Computed values

Formula & Symmetry & System & Functional & Remark & Ionization energy [eV] & observed \\
\hline
orthorhombic PdS₂ & Pbca, No. 61 & sheet, 2 layers & rev-vdW-DF2 & - & 5.4 & - \\
Cd₅S₄Se (112̄0) surface & R3m, No. 160 & 6.2 Å film & PBEsol & - & 5.8 & - \\
MgCd₂HgSe₄ (010) surface & Cm, No. 8 & 10.7 Å film & PBEsol & - & 5.7 & - \\
orthorhombic tridymite (SiO₂) & C222₁, No. 20 & (110) surface, 13.1 Å film & HSE06@PBE & - & 7.8 & SiO2 (amorphous): ionisation energy 9.4 eV \\
Na₂ReI₃Br₃ & - & sheet & r2SCAN & - & 6.6 & - \\
rocksalt PbSe (001) surface & Fm3̄m, No. 225 & 15.5 Å film & PBE & - & 4.5 & - \\
beta-SiC (110) surface & - & 6.2 Å film, hydrogen-capped & r2SCAN & - & 5.4 & - \\
Ge₂SSe & P2₁/m, No. 11 & sheet, 3 layers & HSE06@PBE & - & 5.0 & Ge2SSe (alloy, Pnma): ionisation energy 5.6 eV (XPS) \\
InI & - & (001) film, about 12 Å thick & RPBE+D3 & - & 4.8 & - \\
Pb₄S₃Se (112̄0) surface & R3̄m, No. 166 & 10.7 Å film & r2SCAN & - & 4.6 & - \\
AgTlTe (010) surface & Pnma, No. 62 & 7.3 Å film & PBEsol & - & 4.5 & - \\
Sn₂GeS₂Se₄ & Cm, No. 8 & sheet, 2 layers & r²SCAN+D3(BJ) & doubtful & 6.0 & - \\
PbSn₃O₄ & Amm2, No. 38 & sheet, 1 layer & LDA & doubtful & 5.0 & - \\
Ga₅P₂As₃ (100) surface & Imm2, No. 44 & 7.9 Å film & r2SCAN & - & 5.4 & - \\
Al₂Ga₂Te₂SeS & - & sheet & HSE06+D3(BJ) & doubtful & 6.1 & - \\
Sb₂AsS₂ (110) surface & C2/m, No. 12 & 7.3 Å film & r2SCAN & - & 5.4 & - \\
MgZnSSe (112̄0) surface & P3m1, No. 156 & 6.0 Å film & HSE06@PBE & - & 6.7 & - \\
GaAlO3 & R-3 & (11-20) surface, 4.9 Å film & PBE & - & 6.7 & - \\
CdHgBe₂S₄ (112̄0) surface & P3m1, No. 156 & 9.3 Å film & PBEsol & - & 5.6 & - \\
Sb₂Se₂Te & - & sheet, under +1.5% of biaxial strain in its plane & HSE03 & doubtful & 5.4 & - \\
InGa₂AsSb₂ (112̄0) surface & P3m1, No. 156 & 8.8 Å film & PBE & - & 4.7 & - \\
ZrTiO₄ (100) surface & Pmma, No. 51 & 7.8 Å film & RPBE & - & 6.5 & - \\
Na2Li2TeSe & R3m & (11-20) surface, 11.8 Å film & PBEsol+D3(BJ) & - & 4.6 & - \\
AlN & F-43m & (110) surface, 9.3 Å film & PBE+D3 & - & 5.7 & AlN (P63mc): ionisation energy 9.5 eV (air-exposed epitaxial film, unchanged after sputter and anneal, synchrotron ARUPS) \\